DFT results

According to r²SCAN+SOC, WN (I41md) has a volume of 10 A^3/atom. Experimentally, WN (P-6m2) has a volume of 10.23 Å³/atom (diffraction).

According to SevenNet-0 (machine-learned potential), tetragonal Ga1 In2 Se1 Te2 (I4mm) has a volume of 29 A^3/atom.

According to MACE-MPA-0 (machine-learned potential), cubic Nb1 O1 (Pm-3m) has a volume of 13 A^3/atom. Experiment gives it a volume of 12.44 Å³/atom (diffraction).

At the HSE06 level, trigonal Pb1 Sr1 Te2 (P-31m) shows a volume of 37 A^3/atom.

According to optB88-vdW, orthorhombic Ag1 Cs1 Mg1 S2 (Cmme) has a volume of 27 A^3/atom.

At the PBEsol level, tetragonal Co5 Pd1 (P4/mmm) shows a volume of 11 A^3/atom.

According to r²SCAN, RaIrPtSe5O (P1) has a volume of 26 A^3/atom.

At the PET-OMAD-S (machine-learned potential) level, Y2PtTe (R3m) shows a volume of 26 A^3/atom.

According to PBEsol, orthorhombic Ga6 La3 Sc1 Y5 (F222) has a volume of 26 A^3/atom.

At the PBEsol level, orthorhombic Pu (Fddd) shows a volume of 17 A^3/atom. In experiments on Pu (P21/m), the volume is 20.03 Å³/atom (diffraction).

At the PBEsol level, CaIrInGa2Al (Pmma) shows a volume of 19 A^3/atom.

At the MACE-MPA-0 (machine-learned potential) level, monoclinic Mn1 Ni3 Pd1 (C2) shows a volume of 12 A^3/atom.

According to r²SCAN, monoclinic Cs3 P1 S2 Se1 (Cm) has a volume of 36 A^3/atom.

At the PET-OMat-S (machine-learned potential) level, tetragonal Bi1 O8 V2 Y1 (I-4m2) shows a volume of 14 A^3/atom.

According to HSE06, triclinic Cr5 W1 (P-1) has a volume of 12 A^3/atom.

At the r²SCAN level, orthorhombic N2 Ru1 (Pnnm) shows a volume of 9 A^3/atom.